DFT results

At the revPBE+D3 level, NaGe₃P₃ (space group Pmc2₁, orthorhombic) shows a cell length a of 3.605 angstrom, a lattice parameter b of 8.099 angstrom and a lattice constant c of 10.144 angstrom. Experiment gives it a = 3.628, b = 8.407, c = 10.332 Å (93 K, diffraction, on the paper's own axes).